Calculated properties

## Mg5 O6 Zn1 (100) [C2/m, monoclinic], film 6.3 angstroms in thickness
GGA-PBE results
electron affinity χ: 2.1 eV

## 1T-SnSe2 [P-3m1, trigonal], 2D slab, number of layers: 4
rev-vdW-DF2 results
computed electronic band gap: 0.5 eV
lab value: bulk SnSe2 (P-3m1): band gap 1.21 eV (300 K, piezoreflectance)

## face-centered cubic Pd
GGA-PBE results
V/N: 15 Å3/atom
lab value: volume 14.75 Å³/atom (diffraction)

## ordered InAs0.75Sb0.25 [P-43m, cubic]
LDA results
isotropic shear modulus μ (Hill approximation): 25.47 GPa
E_Hill: 66.29 GPa
elastic tensor component C11: 78.22 GPa
elastic tensor component C12: 44.30 GPa
elastic tensor component C44: 33.45 GPa
Hill-averaged Poisson ratio: 0.301

## Cd1 Mg2 O8 Sn1 Zn4 [P1, triclinic]
PBE+D3 results
remark: doubtful
electron effective mass: 0.76 m₀

## O6 Pb2 Ta1 Y1 (010) [Amm2, orthorhombic], film 6.2 angstroms in thickness
GGA-PBE results
electron affinity χ: 2.2 eV

## orthorhombic ZnSb (001), film 4.0 angstroms in thickness
HSE06@PBE results
computed electronic band gap: 1.3 eV
lab value: bulk ZnSb (Pbca): band gap 0.56 eV (298 K, from conductivity slope or optical absorption edge, not stated which)

## ordered WSe1.25Te0.75 [Pm, monoclinic], point defect Fe(W) (site 2 of 4), site fraction 1/8
r²SCAN+rVV10 results
total magnetic moment per cell: 2 μB
largest single-site spin moment (m_max): 2.670 μB

## Ni6SiSe2 [I4mm], (100) surface, 5.3 Å film
GGA-PBEsol results
DOS near EF (about ±0.2 eV): 0.917 states/eV per atom

## Ni1 Ti2 (111) [Fm-3m, cubic], film 16.7 angstroms in thickness
LDA results
DOS near EF (about ±0.2 eV): 1.727 states/eV per atom

## Al6 As2 Ge1 In1 P6 [P1, triclinic], far configuration
optB88-vdW results
remark: doubtful: it includes the strain energy of another functional's geometry
pair interaction energy E_int (negative values indicate attraction): -0.064 eV

## WTiTe4 [P-6m2], Bi substituting for Te (next to 3 Ti), 25% Bi
LDA results
remark: doubtful: the average over energy may be far from the value at the Fermi level itself, and can even change the other way
DOS near EF (about ±0.4 eV): 0.420 states/eV per atom

## As4 I3 P3 [Cm, monoclinic], 2D slab, number of layers: 2
HSEsol results
remark: doubtful: the step to a band edge, which was taken from another method's bands, may not hold here
VBM depth below vacuum: 5.7 eV

## Al3 As3 In3 P2 Sb1 (10-10) [P31m, trigonal], film 6.2 angstroms in thickness
GGA-PBEsol results
average nearest-neighbor distance ⟨dNN⟩: 2.442 Å
film thickness (nucleus to nucleus): 4.861 Å
minimum atomic pair distance r_min: 2.312 Å

## Al1 As1 Ga1 In1 Sb2 [Pm, monoclinic], point defect As(Sb)^{0} (site 2 of 4), 24-atom simulation cell, with respect to the elemental phases
PET-MAD-S 1.6 (machine-learned potential) results
formation energy: -0.4 eV

## ordered BiSbTe1.5S1.5 [Cm, monoclinic]
LDA results
remark: doubtful: it includes the strain energy of another functional's geometry
formation energy per atom: -0.2 eV/atom

## ordered Sn0.25Ge0.75S0.5Se0.5 [Pm, monoclinic], point defect Ge(Se)^{0} (site 1 of 3), 32-atom simulation cell, with respect to the elemental phases
LDA results
remark: doubtful: it includes the strain energy of another functional's geometry
formation energy: 2.2 eV

## Ba2ZrTiO6 [Fm-3m], neutral Ba vacancy, 30-atom cell, from the pure elements
SevenNet-0 (machine-learned potential) results
formation energy: 8.2 eV

## delta1-MoN (11-20), film 10.0 angstroms in thickness
GGA-PBE results
remark: doubtful: it includes the strain energy of another functional's geometry
E_surf: 1.8 J/m²

## N3 V1 W2 [Amm2, orthorhombic], point defect Sn(W) (site 1 of 2), 25% Sn substitution
r²SCAN+SOC results
remark: doubtful: the average over energy may be far from the value at the Fermi level itself, and can even change the other way
DOS near EF (about ±0.4 eV): 0.400 states/eV per atom

## Cu1 O1, slab cut parallel to the (101) plane, roughly 8 angstroms thick
LDA results
work function φ: 5.8 eV

## HfTi2N3 [P-3m1], (10-10) surface, 5.4 Å film
GGA-PBE results
E_surf: 2.6 J/m²

## Sb2S3 [Pnma], sheet, 2 layers
HSE06@PBE results
computed electronic band gap: 1.8 eV
lab value: bulk Sb2S3 (Pnma): band gap 1.62 eV

## Cs1 F6 Ge1 Rb1 [F-43m, cubic]
SevenNet-l3i5 (machine-learned potential) results
formation energy per atom: -2.8 eV/atom